Computed values

| Crystal | Symmetry | System | Theory | Remark | Estimated Stokes shift of the Ce³⁺ emission [eV] | est. emission FWHM per band (Ce³⁺ doublet, 300 K) [meV] |
|---|---|---|---|---|---|---|
| CaGeN₂ | R3̄m, #166 | - | an estimate of Ce³⁺'s light (r2SCAN+U ΔSCF and a learned potential's force constants) | - | 0.26 | 224 |
| LiCa4B3N6 | Im-3m | - | an estimate of Ce³⁺'s light (r2SCAN+U ΔSCF and a learned potential's force constants) | - | 0.32 | 245 |
| LaYB₂O₆ | P1̄, #2 | - | an estimate of Ce³⁺'s light (PBEsol ΔSCF and a learned potential's force constants) | - | 0.16 | 176 |
| CaZn(SO₄)₂ | P4̄n2, #118 | - | an estimate of Ce³⁺'s light (r2SCAN+U ΔSCF and a learned potential's force constants) | - | 0.26 | 199 |
| Li2Ba2Mg2Al2GeSiN8 | P-4 | - | an estimate of Ce³⁺'s light (r2SCAN+U ΔSCF and a learned potential's force constants) | - | 0.15 | 166 |
| CaGdLuO₄ | Pnma, #62 | - | an estimate of Ce³⁺'s light (PBEsol ΔSCF and a learned potential's force constants) | - | 0.32 | 240 |
| K2LiGdH6 | Fm-3m | - | an estimate of Ce³⁺'s light (PBEsol ΔSCF and a learned potential's force constants) | in a strongly distorted host | 0.52 | 392 |
| Ba3Y2F12 | P4/mbm | - | an estimate of Ce³⁺'s light (PBEsol ΔSCF and a learned potential's force constants) | - | 0.23 | 190 |
| Ca₃SiO₅ | P4/ncc, #130 | - | an estimate of Ce³⁺'s light (PBEsol ΔSCF and a learned potential's force constants) | - | 0.28 | 218 |
| Li₂SrSiO₄ | P3₁21, #152 | - | an estimate of Ce³⁺'s light (r2SCAN+U ΔSCF and a learned potential's force constants) | - | 0.25 | 214 |
| Gd₃SiO₅N | Cmc2₁, #36 | - | an estimate of Ce³⁺'s light (PBEsol ΔSCF and a learned potential's force constants) | - | 0.39 | 258 |
| CaAl2S4 | I422 | - | an estimate of Ce³⁺'s light (r2SCAN+U ΔSCF and a learned potential's force constants) | - | 0.07 | 103 |
| RbBa2Sr2Ca2H5S4 | Ccce | - | an estimate of Ce³⁺'s light (PBEsol ΔSCF and a learned potential's force constants) | - | 0.50 | 362 |
| wollastonite (CaSiO₃) | P1̄, #2 | - | an estimate of Ce³⁺'s light (r2SCAN+U ΔSCF and a learned potential's force constants) | - | 0.20 | 180 |
| BaMg₃GeN₄ | I4/m, #87 | - | an estimate of Ce³⁺'s light (r2SCAN+U ΔSCF and a learned potential's force constants) | - | 0.18 | 167 |
| dolomite CaMg(CO3)2 | R-3 | - | an estimate of Ce³⁺'s light (PBEsol ΔSCF and a learned potential's force constants) | - | 0.25 | 211 |
| Sr2Si5N8 | Cc | - | an estimate of Ce³⁺'s light (PBEsol ΔSCF and a learned potential's force constants) | - | 0.35 | 239 |
| gadolinium aluminum garnet (Gd₃Al₅O₁₂) | - | - | an estimate of Ce³⁺'s light (PBEsol ΔSCF and a learned potential's force constants) | - | 0.23 | 209 |
| BaSr(CN₂)₂ | P4/nbm, #125 | - | an estimate of Ce³⁺'s light (PBEsol ΔSCF and a learned potential's force constants) | - | 0.43 | 269 |
| KGdO₂ | R3̄m, #166 | - | an estimate of Ce³⁺'s light (PBEsol ΔSCF and a learned potential's force constants) | - | 0.23 | 204 |
| Cs2NaGdHF5 | Amm2 | site: Gd1 | an estimate of Ce³⁺'s light (PBEsol ΔSCF and a learned potential's force constants) | - | 0.34 | 326 |